At the PBEsol level, monoclinic F7 Sr1 Ta1 in #11 shows a total (electronic + ionic) dielectric constant of 9.5.
At the PBEsol+DMFT level, tetragonal Rh1 Ta5 in #123 ((001)-plane biaxial strain: -1%) shows a calculated bandgap energy of 0.00 eV.
At the r2SCAN level, tetragonal Ge1 Hf1 O4 in #141 shows a V/N of 11.6 Å³ per atom. Experiment gives Ge1 Hf1 O4 (I41/a) a volume of 10.34 Å³/atom (diffraction).
At the MS-PBEl level, Ti2CuAl3 in P3m1 shows an electronic DOS in a window of about ±0.2 eV centered on the Fermi energy of 0.601 states/eV per atom.
According to r2SCAN, monoclinic Ba2 Ca1 O6 W1 in #12 has a V/N of 14.8 Å³ per atom. Experiment gives Ba2 Ca1 O6 W1 (I4/m) a volume of 14.76 Å³/atom (diffraction).
At the PBEsol level, triclinic Br3 Cl1 Cs1 Cu2 Tl1 in #1 ((001)-plane biaxial strain: +1.2%) (remark: without LO-TO splitting) shows a highest-frequency Γ mode without LO–TO splitting of 364 1/cm.
According to HSE06, trigonal Cu3 Sb2 Y1 in #164 (remark: without LO-TO splitting) has a highest-frequency Γ mode without LO–TO splitting of 176 1/cm.
According to r2SCAN, cubic ordered Mg0.25Zn0.75S in #215 (remark: doubtful: two programs disagree under PBEsol) has a lowest optical phonon frequency at Γ (imaginary shown as negative) of 91.86 1/cm.
According to HSE06, cubic Ni1 Pd1 in #221 (remark: doubtful: the cell is unstable against strain in DFT) has an elastic modulus C11 of 132.2 GPa, an elastic modulus C12 of 187.3 GPa and an elastic modulus C44 of 208.4 GPa.
At the PBEsol level, monoclinic ordered Zn0.25Mg0.75Se0.25Te0.5S0.25 in #6 shows an average high-frequency dielectric constant of 5.826 and a n∞ (orientational average) of 2.414.
According to HSE06+D3, orthorhombic F1 H1 O1 in #19 (pressure: 1 GPa) has an a-axis lattice constant of 4.024 Å, a b of 4.777 Å, a lattice constant c of 5.815 Å, a density of 2.139 g/cm3, a ⟨dNN⟩ of 1.134 Å and a minimum first-shell coordination distance d_min of O of 0.992 Å.
At the r2SCAN level, Ta3CrMo2Co3Pt3 in P-1 (remark: doubtful) shows an electronic DOS in a window of about ±0.4 eV centered on the Fermi energy of 0.747 states/eV per atom, a near-EF spin polarization of 0.85 %, a G_VRH of 96.57 GPa, a Young's modulus (Voigt–Reuss–Hill average) of 250.7 GPa, a maximum zone-centre vibrational frequency of the computational cell of 256.6 1/cm and a maximum spin magnetic moment on a single atom of 2.892 Bohr magnetons.